First-principles data

TaWAl6 (C2/m) by LDA (remark: doubtful: it includes the strain energy of another functional's geometry) => energy of formation -0.22 eV per atom
gamma-In2S3 (#164), (0001) biaxial strain, ε = -2% by PET-OMat-S+D3(BJ) (machine-learned potential) => energy relative to the unstrained cell 8.023 meV/atom, mean in-plane stress, positive in tension -3.006 GPa
VFeCoGe (F-43m) by optB86b-vdW => net moment 0.49 μB per atom [experiment: VFeCoGe (alloy, Im-3m): saturation moment per atom = 0.4481 μB (100 K, magnetization isotherm to 3 T)]
ZrBr (#166) by vdW-DF-cx (remark: doubtful) => density of states within about 0.2 eV of the Fermi level 0.194 states/eV per atom
SrZrNi2Sb2 (#160) by BLYP => energy of formation -0.61 eV per atom
LiAgCl2 (#123) by PET-OMat-S (machine-learned potential) (remark: without LO-TO splitting) => top optical phonon 199 cm⁻¹
NbMo3S8 (#44), -0.8% [100] uniaxial strain by PBE+D3(BJ) (remark: doubtful) => density of states within about 0.4 eV of the Fermi level 0.242 states/eV per atom
RuAgCuIn (Pmmm) by vdW-DF-cx => energy of formation 0.19 eV per atom
VFe6Co5 (#65) by GGA-PBE (remark: doubtful) => volume 11.7 Å³ per atom
YN (#194), initially P63/mmc by PET-MAD-S 1.6 (machine-learned potential) => shear modulus (Hill average) 56.93 GPa, Young's modulus (Hill average) 148.2 GPa, energy relative to the rocksalt structure 102.4 meV/atom, Poisson's ratio (Hill average) 0.301
RuSi (#194), starting model isostructural with NiAs by GGA-PBEsol => energy of formation -0.43 eV per atom [experiment: RuSi (phase not stated): formation enthalpy = -15.9 kcal/mol (298 K)]
Al2NP (P3m1) by RPBE => shear modulus (Hill average) 56.36 GPa, Young's modulus (Hill average) 143.1 GPa, elastic constant C11 172.1 GPa, elastic constant C12 69.28 GPa, elastic constant C13 54.05 GPa, elastic constant C33 235.0 GPa
rock-salt SrTe (Fm-3m), +3% biaxial strain in the (001) plane, other dimensions held by WC => hole mass (harmonic mean over directions) 0.344 m_e
PtPdNi2Ge4 (#6) by GGA-PBEsol => volume 14.6 Å³ per atom
Ag2Cl (#164) by PBE+D3+SOC => density of states at the Fermi level 0.177 states/eV per atom, mean Fermi velocity 8.555 10⁵ m/s
Si3As4 (#215), same cell size and shape as Ge3As4 by LDA => mean distance to the nearest neighbour 2.425 Å, mean distance from the Si site to its 4 nearest neighbours 2.425 Å
Ti2NbGe6 (C222), -3% biaxial strain in the (010) plane, other dimensions held by TPSS => computed band gap 0.00 eV
PtCoNiSi6 (#107) by BLYP => density of states within about 0.2 eV of the Fermi level 0.226 states/eV per atom
CuAlTe2 (#156), (0001) biaxial strain, ε = -1% by PET-OMAD-S (machine-learned potential) => lowest optical phonon at the zone centre (negative if imaginary) 34.86 cm⁻¹
Ba2TiZrO6 (#123), +2% [100] uniaxial strain by rev-vdW-DF2 => computed smallest direct gap 2.260 eV
matlockite (PbFCl) (#129) by GGA-PBE (remark: doubtful) => hole mass (harmonic mean over directions) 0.923 m_e
Pt8Ge3Si5 (#6), (001) biaxial strain, ε = -1% by rSCAN => density of states within about 0.4 eV of the Fermi level 0.257 states/eV per atom
HfTeSe2, sheet by GGA-PBE => energy of formation -0.90 eV per atom
Ba2In2O5 (#139) by GGA-PBE => energy relative to the Ima2 structure 173.8 meV/atom
rock-salt MgS (Fm-3m) by r²SCAN (remark: without LO-TO splitting) => top optical phonon 237 cm⁻¹ [experiment: highest zone-centre phonon = 240 cm⁻¹ (infrared spectroscopy)]
SiGe3O8 (#156) by GGA-PBE => energy of formation -1.72 eV per atom
PdCo2PtGe2 (P-6m2) by SCAN => net moment 0.54 μB per atom
HfZr2TiO8 (#3), P2 site ordering, fraction of unlike pairs = 75% by r²SCAN => energy of formation -3.68 eV per atom
ScZnAlO4 (#160), (0001) in-plane biaxial strain of +2%, no out-of-plane cell relaxation by rigid-ion Morse (force field) => lowest optical phonon at the zone centre (negative if imaginary) 131.9 cm⁻¹
In3GaTe2Se2 (#156), uniaxially strained by +1% along [1-100], zero transverse strain by HSE03 => computed smallest direct gap 0.586 eV
antiperovskite MnFe3N, -1% [110] uniaxial strain by PET-OMat-S (machine-learned potential) => energy relative to the unstrained cell 0.455 meV/atom, uniaxial stress, positive in tension -1.398 GPa
Ga2AlAs3 (#44) by GLLB-SC => hole mass (harmonic mean over directions) 0.152 m_e